With MACE-MPA-0 (machine-learned potential), we obtain for PtRu3 [R-3m] an average volume per atom of 14.4 A^3/atom.
With DFT (PBEsol), we obtain for NaSi [Pm-3m, cubic] an average volume per atom of 19.6 A^3/atom. When NaSi (C2/c) is measured, the volume is 24.23 Å³/atom (293 K, diffraction).
Calculations on Cd4SSe2Te [P3m1] with Stillinger-Weber (force field) yield an average volume per atom of 28.4 A^3/atom.
Calculations on MgO3Zn2 [C2/m, monoclinic] (+1.6% uniaxial deformation along [100]) with rigid-ion Morse (force field) yield an average volume per atom of 9.3 A^3/atom.